We ran r2SCAN on CaAg₂In₅ in No. 71 and found that its volume is 24.4 Å³/atom.
When Sc₄RuRh₂ in No. 166 is calculated with r2SCAN, the volume is 18.6 Å³/atom.
We ran r2SCAN+rVV10 on C₃H₇O₅P in No. 14 and found that its volume is 8.9 Å³/atom. In experiments on C3H7O5P (P21/c), the volume is 9.56 Å³/atom (296 K, diffraction).
We ran r2SCAN on Cs2K3TlF6 in C2/m and found that its volume is 21.9 Å³/atom.
We ran r2SCAN on CoRh2Al3 in P4/mmm and found that its volume is 12.6 Å³/atom.
When K₂NaV₃F₁₂ in No. 148 is calculated with r2SCAN+U, the volume is 15.3 Å³/atom.
When Y₄Mg₃Bi in No. 166 is calculated with r2SCAN, the volume is 27.5 Å³/atom.
We ran r2SCAN+rVV10 on K₃Ag₃CdBr₈ in No. 166 and found that its volume is 29.9 Å³/atom.
We ran r2SCAN on CaPdGe₂ in No. 71 and found that its volume is 19.8 Å³/atom.
When TiNi₆Zn in No. 123 is calculated with r2SCAN, the volume is 11.2 Å³/atom.
We ran r2SCAN+rVV10 on Cs₂PCl₆ in No. 225 and found that its volume is 28.5 Å³/atom.
We ran r2SCAN on HoPaSi2O8 in I-4m2 and found that its volume is 12.2 Å³/atom.
When ZnVP2O7 in P-1 is calculated with r2SCAN+U, the volume is 11.1 Å³/atom.
When MgPt₂Zn₆ in No. 12 is calculated with r2SCAN, the volume is 14.3 Å³/atom.
When CsMg₄BiSb₂ in No. 123 is calculated with r2SCAN+rVV10, the volume is 32.3 Å³/atom.
When C₁₆H₂₆Cl₂N₂O₁₆ in No. 2 is calculated with r2SCAN+rVV10, the volume is 8.8 Å³/atom.